DFT results

MgCdSe2 (space group P-4m2), +0.75% biaxial strain in the (100) plane by PET-OMat-S (machine-learned potential) → average volume per atom 28.6 Å³ per atom
NbAs (space group R3m) by r2SCAN → average volume per atom 17.8 Å³ per atom; vs measured: NbAs (I41md): volume = 17.39 Å³/atom (diffraction)
LaSrAsS (space group #160) by r2SCAN → average volume per atom 29.1 Å³ per atom
MnIrV (space group #194) by r2SCAN → average volume per atom 12.5 Å³ per atom
Ga3La2Ca (space group #123) by BLYP → average volume per atom 27.8 Å³ per atom
PdCo2Fe (space group #99) by r2SCAN (remark: doubtful: it relaxed to a cell whose proportions differ from the given one's by over 8%) → average volume per atom 12.3 Å³ per atom
AlHg2CuS4 (space group #121) by r2SCAN → average volume per atom 21.9 Å³ per atom
Sc2MgC (space group #166) by HSE06 → average volume per atom 19.2 Å³ per atom
TiIrRhCu (space group Pmmm) by LDA → average volume per atom 13.1 Å³ per atom
hexagonal VB2 by LDA → average volume per atom 7.5 Å³ per atom; vs measured: volume = 7.82 Å³/atom (diffraction)
Cu2CdGeTe4 (space group I-42m) by MS1 → average volume per atom 28.2 Å³ per atom
Sb2O2Se (space group P21/m) by rVV10 → average volume per atom 22.9 Å³ per atom